formula & space group & case & functional & result & experiment \\
\hline
tetragonal LiFeP & P4/nmm & copper-on-lithium substitution (CuLi), 25% Cu & rSCAN & D(E) averaged from about 0.4 eV below to about 0.4 eV above E$_F$ 0.527 states/eV per atom & - \\
trigonal TaSi$_2$C$_3$ & P3m1 & - & GGA-PBEsol & D(E) averaged from about 0.4 eV below to about 0.4 eV above E$_F$ 0.211 states/eV per atom & - \\
monoclinic Ba$_2$Ti$_6$O$_{13}$ & C2/m & chlorine-on-oxygen substitution (ClO) (site 1 of 7), 7.69% Cl & GGA-PBE & unit-cell parameter a 15.69 Å; unit-cell edge length b 3.985 Å; lattice parameter c 9.352 Å; avg. dopant–NN distance (2 neighbors) 2.506 Å; relative change in mean atomic volume 6.891 % & - \\
tetragonal Zr$_2$N & P4$_2$/mnm & neutral zirconium vacancy (VZr), 24-atom cell, N-rich & GGA-PBEsol & formation energy 2.06 eV & - \\
cubic YHg & Pm-3m & neutral mercury vacancy (VHg), 32-atom cell, Y-rich & GGA-PBEsol & formation energy 0.63 eV & - \\
cubic perovskite STO & - & - & GW (G0W0@PBE) & computed band gap 3.27 eV & band gap 3.2 eV (powder, photoelectrochemical photocurrent spectrum) \\
trigonal ordered Sc$_{0.5}$Al$_{0.5}$N & P3m1 & neutral aluminum self-interstitial (Al$_\text{i}$), 36-atom cell, from the pure elements & PET-OMat-S (machine-learned potential) & formation energy 4.53 eV & - \\
vacancy-ordered double perovskite cesium hexaiodotellurate(111) & - & 13.4 Å film & GGA-PBEsol & EA 4.35 eV & - \\